Calculated properties

formula & space group & theory & remark & result & measured \\
\hline
B2 HfPt & Pm-3m & r²SCAN & doubtful & mean carrier speed at the Fermi energy 6.745 10⁵ m/s & - \\
V$_{6}$CoNi & Pm$\bar{3}$ & PBEsol & - & electronic DOS in a window of about ±0.2 eV centered on the Fermi energy 1.056 states/eV per atom & - \\
CdO & P4$_{2}$/mnm & LDA & - & stiffness matrix element C44 13.59 GPa; polycrystalline Poisson's ratio ν (Hill average) 0.440 & - \\
VS$_{2}$ & P$\bar{3}$m1 & rev-vdW-DF2 & without LO-TO splitting & highest-frequency Γ mode without LO–TO splitting 437 cm^-1 & highest zone-centre phonon = 390 cm⁻¹ (powder, 5 K, far-infrared absorption in a CsI pellet) \\